DFT results

GW (G₀W₀@r²SCAN) gives Ag2ZnGeS2Se2 (Fmm2) (on the lattice of Ag2CdGeS2Se2) a calculated smallest valence-to-conduction band gap at the same k-point of 0.904 eV.
PBE0@PBE predicts that ordered InSe0.5S0.5 (P-6m2) has a calculated energy band gap of 1.9 eV.
r2SCAN meta-GGA gives LaAu3O4 (Pm-3n) an enthalpy of formation of -1.0 eV per atom.
PET-MAD-S 1.6 (machine-learned potential) gives a two-dimensional crystal of SnZnSe2 (+3.6% biaxial strain in its plane) a strain energy of 22.60 meV/atom and a mean in-plane stress (σxx + σyy)/2 (negative in compression) of 2.689 N/m.
Measurements on SnSe (Pnma) find a formation enthalpy of -92 kJ/mol (298 K). PET-MAD-S 1.6 (machine-learned potential) gives SnSe (Pm-3m) an enthalpy of formation of -0.1 eV per atom.
r2SCAN meta-GGA gives Mo3AsP2 (R32) (R32 order with 42% unlike pairs) a density of electronic states g(E) within roughly 0.4 eV on either side of the Fermi level of 0.407 states/eV per atom and a relative energy vs. the R32 ordering with 67% heteroatomic pairs of -11.27 meV/atom.
MACE-MPA-0 (machine-learned potential) gives Ti3Ru3Si2Ge (P-6) (remark: doubtful: it relaxed to a cell whose proportions differ from the given one's by over 8%) a stiffness matrix element C44 of 94.92 GPa, a polycrystalline Poisson's ratio ν (Hill average) of 0.323, a longitudinal wave velocity of the polycrystalline aggregate of 6.432 km/s, a shear sound speed (polycrystalline) of 3.288 km/s and a θD from elastic constants of 449.2 K.
In the lab, SiSe2 (phase not stated) shows a band gap of 2.4 eV. PBEsol0 predicts that SiSe2 (P6322) has a calculated energy band gap of 1.8 eV.
optB86b-vdW predicts that Pb3Hg2S2Te3 (Cm) has a calculated energy band gap of 0.0 eV.
In experiments on C9Fe3O9Te2 (P-1) at ambient pressure, the volume is 17.23 Å³/atom (diffraction). rVV10 predicts that C9Fe3O9Te2 (P-1) (at 1 GPa) has an average volume per atom of 16 Å3/atom.
optB88-vdW gives a two-dimensional crystal of Cs2O a wavenumber of the lowest-lying optical phonon at the Brillouin zone centre (negative if imaginary) of 53.89 1/cm.
DFT (PBEsol) predicts that FePd2Ni (P2/m) (at 8 GPa) has an average volume per atom of 13 Å3/atom.
TASK predicts that L12 TiCo3 (Pm-3m) (remark: doubtful) has a density of electronic states g(E) within roughly 0.2 eV on either side of the Fermi level of 0.787 states/eV per atom, a mean Fermi speed of 2.943 10⁵ m/s, a spin polarisation near the Fermi level of -91.19 % and a highest spin magnetic moment among all atomic sites of 1.292 μB.
r2SCAN meta-GGA predicts that ordered TiTa0.5Nb0.5NiAl5 (I4/mmm) has a magnetic moment of 0.2 μ_B/atom.
DFT (PBEsol) gives Cr2Pt3 (I4/mmm) (remark: doubtful) a highest spin magnetic moment among all atomic sites of 0.361 μB.
MACE-MPA-0 (machine-learned potential) gives FePt6Ni (P4/mmm) (+1.5% biaxial strain in the (001) plane) an average volume per atom of 15 Å3/atom.